crystal	space group	case	method	calculated Eg^dir [eV]	observed
Li4TeSeO8	Amm2	+3% biaxial strain parallel to (001)	HSE06@PBE	4.502	-
Zr2GeSiO8	I-4	uniaxially strained by +2.4% along [110], zero transverse strain	HSE06@PBE	5.968	-
K4SnS4	P-43m	-	PBE0@PBE	3.761	-
PbZnS2	Cm	-	rev-vdW-DF2	1.670	-
beta-HGaO2	Pmn21	-	GW (G0W0@PBE)	5.457	HGaO2 (Pnma): band gap 4.9 eV (nanostructure, UV-vis absorption)
InAlN2	P3m1	uniaxially strained by +2% along [0001]	PBE+D3	0.724	Al0.5In0.5N (alloy, wurtzite, P63mc): optical gap 2.56 eV (film, sputtered on sapphire, degenerate n-type 10^20-10^21 cm-3, Burstein-Moss shifted)
InGaSe2	P3m1	+1.5% biaxial (0001) strain at constant perpendicular cell length	PBE+D3(BJ)	0.234	-
GeBi2Te4	-	sheet	PW91	1.239	-
Zn2SnSiO6	R3	+2.4% biaxial strain in the (0001) plane, other dimensions held	HSE06@PBE	3.878	-
W4Se5S3	Cm	-3.6% biaxial (100) strain at constant perpendicular cell length	HSE06+D3(BJ)	1.625	-
In3AlSb2As2	C2	-0.8% biaxial strain parallel to (100)	hybrid DFT (HSE06)	0.637	-
K2O6BrCl	R3m	+2.4% uniaxial strain along [1-100]	DFT (PBEsol)	4.321	-
GeSi5C6	P3m1	in the SnSi5C6 lattice	HSE06@PBE	4.123	-
In2AlAs3	P3m1	-	DFT (PBEsol)	0.166	-
CsFeS2	Immm	-	DFT (r2SCAN)	1.578	-
SrTiO3	Amm2	-	GW (G0W0@LDA)	3.911	SrTiO3 (cubic perovskite, Pm-3m): smallest direct gap 3.75 eV
In3P2As	Imm2	-	hybrid DFT (HSE06)	0.856	-
tetragonal rutile tin dioxide	-	applied [001]–[100] shear of +3.6%	GLLB-SC	3.007	unstrained SnO2 (P42/mnm): band gap 3.5 eV (approximate)
CsPbBr2Cl	P4/mmm	+1% biaxial strain parallel to (110)	GW (G0W0@PBE)	2.340	unstrained CsPbBr2Cl (alloy, Pnma): band gap 2.59 eV
Ga7P5As2	R3m	+1.5% biaxial strain parallel to (10-10)	hybrid DFT (HSE06)	1.627	-
8H-ZnS	P63mc	-0.75% uniaxial strain along [0001]	HSE06@PBE	3.182	unstrained ZnS (8H, P63mc): band gap 3.83 eV
HfSSe	P3m1	-	hybrid DFT (HSE06)	2.387	-
titanium orthosilicate	P6_3mc	+1% biaxial (0001) strain at constant perpendicular cell length	revPBE	4.024	-
SnScSbTe4	-	two-dimensional crystal	DFT (r2SCAN)	0.578	-